Simulation summary

At the HSE06 level, the cesium tantalum chloride CsTaCl6 (No. 216) shows a mean electron mass of 2.21 m_e.

Measurements on unstrained Ni3Sn (P63/mmc) find a band gap of 0 eV (metallic, no gap). According to PBEsol+SOC, L12 Ni3Sn (-1% biaxial strain parallel to (001)) has a calculated band gap of 0.0 eV.

According to MACE-MPA-0 (machine-learned potential), Ca2AlGaSn2H2 (P3m1) has an elastic constant C44 of 29.34 GPa, a Poisson's ratio (Hill average) of 0.254, a longitudinal speed of sound in a polycrystal of 4.250 km/s, a transverse speed of sound in a polycrystal of 2.442 km/s and an elastic Debye temperature of 295.5 K.

At the r2SCAN level, the yttrium scandium bismuth telluride Y2Sc2BiTe3 (No. 65) shows an energy of formation of -1.3 eV/atom.

At the r2SCAN level, Sn2CrTe2F2 (P-4m2) (remark: not the ground state) shows a volume of 23 Å³/atom.

At the PBEsol level, the barium manganese nitride Ba2MnN3 (No. 2) shows a net moment of 0.0 μB/atom.

According to PET-OMAD-S (machine-learned potential), the sodium rhodium sulfide NaRhS2 (No. 160) has a shear modulus (Hill average) of 31.54 GPa, a Young's modulus (Hill average) of 80.17 GPa, an elastic constant C11 of 121.7 GPa, an elastic constant C12 of 42.76 GPa, an elastic constant C13 of 17.55 GPa and an elastic constant C33 of 126.5 GPa.

At the HSE06 level, RbIF6 (No. 166) (remark: doubtful: it includes the strain energy of another functional's geometry) shows an energy of formation of -1.9 eV/atom.

At the PBEsol level, Mg5ZrTa3 (C2/m) (C2/m order with 50% unlike pairs) shows an energy of formation of 0.2 eV/atom.

At the PBEsol level, Y6AsP4Bi (No. 12) shows a calculated band gap of 0.0 eV.

According to r2SCAN, Ti2PtCuAl2 (P-6m2) (-2.4% uniaxial strain along [1-100]) has a mean transverse strain of 0.878 %.

According to PET-OMAD-S (machine-learned potential), MgYAu2 intermetallic (No. 123) (remark: without LO-TO splitting) has a top optical phonon of 240 cm-1.

At the PET-OMat-S (machine-learned potential) level, ScAuAl intermetallic (No. 190) (+1.6% biaxial strain parallel to (10-10)) shows a volume of 19 Å³/atom.

According to PBEsol, Ag3Zn2F7 (I4/mmm) (at 16 GPa) has an onset of strong absorption (10 per μm) of 3.940 eV, a reflectance at 589 nm of 9.881 %, a refractive index at 589 nm of 1.914, an extinction coefficient at 589 nm of 0.063, a refractive index at 193 nm of 1.758 and an extinction coefficient at 193 nm of 0.388.

According to PBEsol, SrBiFeNbO6 (No. 146) has a largest spin moment on one atom of 3.476 μB.

According to HSE06, the magnesium lanthanum tantalum oxide Mg2LaTaO6 (No. 148) (at 7.5 gigapascals) has a calculated smallest direct gap of 6.003 eV and a median energy of the optical transitions of 10.55 eV.